Crystal	Space group	System	lab value	Functional	Remark	Atomic volume [Å³ per atom]
NbHf₅C₆	No. 12	+2.4% biaxial strain in the (001) plane	-	r2SCAN	-	13
TiGeO₄	No. 65	-	-	PBE+U	-	10
GaInY₂O₆	No. 187	at 6 GPa	-	MS2	-	13
Heusler Ga₂RhLi	-	-	volume 13.55 Å³/atom (diffraction)	rSCAN	-	14
HfMnCu₂S₄	No. 121	-	-	MACE-MPA-0 (machine-learned potential)	not the ground state	21
Ru₃VZr₂Si₃	No. 38	-	-	PBE	-	15
CoNiB₂	No. 11	-	-	PET-OMat-S (machine-learned potential)	-	8
TaSSe	No. 160	-	-	rVV10	-	21
SnGe₂SiO₈	No. 143	-	-	MACE-MPA-0 (machine-learned potential)	-	19
SnPb₂SeTe₂	No. 164	-	-	PBE	-	33
MoNa₂O₃	No. 12	-	-	r2SCAN	-	11
SnGe₅Si₁₀	No. 1	-3.6% uniaxial strain along [010]	-	GFN1-xTB (tight binding)	-	23
HfTaO4	P-4m2	-	-	MACE-MPA-0 (machine-learned potential)	-	11
SiC	No. 194	-	SiC (R3m): volume 10.36 Å³/atom (diffraction)	LDA	-	14
MnNb₂Si₆	No. 21	+1% biaxial strain in the (001) plane	-	PBE	-	14
Ga₂In₂PAs₂Sb	No. 25	-0.8% uniaxial strain along [001]	-	PBEsol+D3(BJ)	-	25